Computed values

Task: estimate the PBEsol result for Li₂CdSnSe₂Te₂ in C2, monoclinic.
Answer: isotropic aggregate V_S 1.541 km s⁻¹ and Debye temperature from elastic wave velocities 168.6 K

Task: estimate the MACE-MPA-0 (machine-learned potential) result for barium gallium aluminum silicide (Ba₄Ga₄Al₃Si) in I-42m, tetragonal.
Answer: isotropic aggregate V_S 1.940 km s⁻¹ and Debye temperature from elastic wave velocities 210.4 K

Q: What does HSE06 give for HfZrIn in P63/mmc?
A: The isotropic aggregate V_S is 2.361 km s⁻¹ and the Debye temperature from elastic wave velocities is 279.7 K.

Q: What does PET-OMat-S (machine-learned potential) give for intermetallic VNi₂Al₂Ga in I4/mmm, tetragonal?
A: The isotropic aggregate V_S is 3.231 km s⁻¹ and the Debye temperature from elastic wave velocities is 459.9 K.

Task: estimate the PBEsol result for NbNiGe in P-62m.
Answer: isotropic aggregate V_S 3.344 km s⁻¹ and Debye temperature from elastic wave velocities 461.1 K

Task: estimate the PET-MAD-S 1.6 (machine-learned potential) result for Ca₂HfZrSb₂P₂ in P2/m, monoclinic.
Answer: isotropic aggregate V_S 2.858 km s⁻¹ and Debye temperature from elastic wave velocities 324.0 K

Q: What does PET-MAD-S 1.6 (machine-learned potential) give for tantalum niobium tungsten carbide (TaNbWC₂) in P2/m, monoclinic?
A: The isotropic aggregate V_S is 3.244 km s⁻¹ and the Debye temperature from elastic wave velocities is 465.3 K.

Q: What does Stillinger-Weber (force field) give for Cd5HgSe2Te4 in C2?
A: The isotropic aggregate V_S is 1.850 km s⁻¹ and the Debye temperature from elastic wave velocities is 194.2 K.

Q: What does r2SCAN give for MgSeO in P2₁3, cubic?
A: The isotropic aggregate V_S is 3.317 km s⁻¹ and the Debye temperature from elastic wave velocities is 446.5 K.

Task: estimate the r2SCAN result for InSiCN in P3m1, trigonal.
Answer: isotropic aggregate V_S 4.349 km s⁻¹ and Debye temperature from elastic wave velocities 617.5 K

Q: What does PBEsol give for indium gallium aluminum phosphide (In₂Ga₂Al₃P₇) in R3m, rhombohedral?
A: The isotropic aggregate V_S is 3.415 km s⁻¹ and the Debye temperature from elastic wave velocities is 405.7 K.

Q: What does PBEsol give for intermetallic Hf₃TiZn₄ in Im-3m, cubic?
A: The isotropic aggregate V_S is 2.258 km s⁻¹ and the Debye temperature from elastic wave velocities is 294.1 K.

Q: What does PBEsol give for francium platinum hydride (FrPtH₂) in Cmcm, orthorhombic?
A: The isotropic aggregate V_S is 0.965 km s⁻¹ and the Debye temperature from elastic wave velocities is 114.2 K.

Q: What does PBEsol give for CuAgCdGeTe₄ in I-4, tetragonal?
A: The isotropic aggregate V_S is 1.692 km s⁻¹ and the Debye temperature from elastic wave velocities is 183.1 K.

Task: estimate the PBEsol result for Li₂BiSbTe₄ in P2/m, monoclinic.
Answer: isotropic aggregate V_S 1.824 km s⁻¹ and Debye temperature from elastic wave velocities 198.6 K

Experiment gives RuAl2 (orthorhombic TiSi2 type, Fddd) a Debye temperature of 520 K (ceramic, from elastic constants, ultrasonic pulse echo).
Task: estimate the PBEsol result for intermetallic RuAl₂ in Pnma, orthorhombic.
Answer: isotropic aggregate V_S 3.766 km s⁻¹ and Debye temperature from elastic wave velocities 520.9 K

Task: estimate the PBEsol result for Cs₂TeBr₄I₂ in I4/mmm, tetragonal.
Answer: isotropic aggregate V_S 1.133 km s⁻¹ and Debye temperature from elastic wave velocities 111.2 K

Task: estimate the rVV10+SOC result for PoAlGaS₄ in I-4, tetragonal.
Answer: isotropic aggregate V_S 2.122 km s⁻¹ and Debye temperature from elastic wave velocities 238.6 K

Q: What does PBEsol give for Mg₃GeC₂N₆ in C2/m, monoclinic?
A: The isotropic aggregate V_S is 2.824 km s⁻¹ and the Debye temperature from elastic wave velocities is 418.2 K.

Task: estimate the PBEsol result for TlCoF6 in R-3.
Answer: isotropic aggregate V_S 1.845 km s⁻¹ and Debye temperature from elastic wave velocities 252.3 K

Q: What does MACE-MPA-0 (machine-learned potential) give for GaPOSe₂S in P1, triclinic?
A: The isotropic aggregate V_S is 1.986 km s⁻¹ and the Debye temperature from elastic wave velocities is 226.2 K.

In the lab, TaNb (alloy, Im-3m) shows a Debye temperature of 239 K (calorimetric, T³ term of normal-state heat capacity).
Q: What does PBEsol give for intermetallic TaNb in Cmmm, orthorhombic?
A: The isotropic aggregate V_S is 2.032 km s⁻¹ and the Debye temperature from elastic wave velocities is 262.3 K.

Task: estimate the HSE06 result for cobalt nickel vanadium silicide (CoNiVSi₃) in I2₁2₁2₁, orthorhombic.
Answer: isotropic aggregate V_S 4.306 km s⁻¹ and Debye temperature from elastic wave velocities 610.4 K

Q: What does HSE06 give for barium strontium magnesium oxide (BaSr₂MgO) in P4/mmm, tetragonal?
A: The isotropic aggregate V_S is 2.335 km s⁻¹ and the Debye temperature from elastic wave velocities is 242.9 K.

Task: estimate the PBEsol result for potassium zinc lead oxide (K₂ZnPbO₄) in P2/m, monoclinic.
Answer: isotropic aggregate V_S 2.522 km s⁻¹ and Debye temperature from elastic wave velocities 347.3 K

Q: What does PBEsol give for magnesium cadmium zinc selenide (Mg₄CdZnSe₆) in P2/m, monoclinic?
A: The isotropic aggregate V_S is 2.769 km s⁻¹ and the Debye temperature from elastic wave velocities is 335.7 K.

Q: What does PET-OMat-S (machine-learned potential) give for Ag₂SnSTeSe in Cc, monoclinic?
A: The isotropic aggregate V_S is 1.478 km s⁻¹ and the Debye temperature from elastic wave velocities is 161.1 K.

Q: What does PET-OMAD-S (machine-learned potential) give for intermetallic Hf₅NbAu₂ in P-4m2, tetragonal?
A: The isotropic aggregate V_S is 2.112 km s⁻¹ and the Debye temperature from elastic wave velocities is 261.5 K.

Task: estimate the PBEsol result for BaPb2V6O18 in C2.
Answer: isotropic aggregate V_S 2.089 km s⁻¹ and Debye temperature from elastic wave velocities 282.7 K

Task: estimate the PBEsol result for PbZn3TeSe3 in Pm.
Answer: isotropic aggregate V_S 1.433 km s⁻¹ and Debye temperature from elastic wave velocities 161.8 K

Q: What does PBEsol give for Ag₄Zn₂Si₂Se₅S₃ in P1, triclinic?
A: The isotropic aggregate V_S is 1.942 km s⁻¹, the Debye temperature from elastic wave velocities is 231.7 K and the reciprocal of the direction-averaged inverse hole effective mass is 0.568 m₀.

Q: What does PBEsol0 give for K2InGaH4 in Amm2?
A: The isotropic aggregate V_S is 2.002 km s⁻¹ and the Debye temperature from elastic wave velocities is 246.4 K.